| compound | space group | case | measured | functional | remark | result |
|---|---|---|---|---|---|---|
| ordered Cd₀.₂Zn₀.₈Se | R3m | - | - | HISS | - | cell volume per atom 23.8 Å³/atom |
| SrCu₂Si₂ | Fmmm | - | SrCu2Si2 (I4/mmm): volume = 17.64 Å³/atom (diffraction) | DFT (LDA) | - | cell volume per atom 16.3 Å³/atom |
| ordered Mg₀.₂₅Cd₀.₅Hg₀.₂₅Te | P3m1 | - | - | DFT-r2SCAN | - | cell volume per atom 35.0 Å³/atom |
| Na₂TiCl₆ | P-3m1 | - | - | PET-OMat-S (machine-learned potential) | doubtful: it relaxed to a cell whose proportions differ from the given one's by over 8% | heat of formation -1.79 eV/atom |
| CaPtAsN | P4/nmm | - | - | DFT-r2SCAN | - | calculated band gap 0.00 eV |
| FrRbLuInI6 | F-43m | - | - | PET-MAD-S 1.6 (machine-learned potential) | - | highest Γ-point phonon frequency of the simulation cell 126.6 cm⁻¹ |
| wurtzite ZnO | - | ε_biax = +2.4% in the (10-10) plane, all other strains zero | unstrained ZnO (wurtzite, P63mc): band gap = 3.37 eV (bulk) | DFT (LDA) | - | calculated min. direct gap 0.604 eV |
| ZrNbAl3Ga | R3m | - | - | DFT-PBEsol | - | electronic DOS in a window of about ±0.4 eV centered on the Fermi energy 0.401 states/eV per atom; Voigt–Reuss–Hill shear modulus 93.66 GPa; VRH Young's modulus 228.1 GPa; highest Γ-point phonon frequency of the simulation cell 501.0 cm⁻¹; enthalpy of mixing ΔH_mix from the F-43m end members ZrNbAl₄ and ZrNbGa₄ -26.11 meV per atom; Poisson's ratio (Hill) 0.218 |
| ScPdSn | P6₃mc | - | - | DFT-PBEsol | - | bulk modulus B_0 97 GPa |
| PbSe₂ | I4/mcm | +1.5% (001) biaxial strain | - | DFT (LDA) | - | ΔE vs. the undeformed cell 3.237 meV per atom; average in-plane stress (σ_xx + σ_yy)/2 (tensile > 0) 1.374 GPa |
| cubic CdS | F-43m | +1% (110) biaxial strain | unstrained CdS (F-43m): volume = 24.81 Å³/atom (diffraction) | WC | - | cell volume per atom 24.9 Å³/atom |
| CdAl₂O₄ | P-42m | - | - | DFT-PBEsol | - | cell volume per atom 13.1 Å³/atom |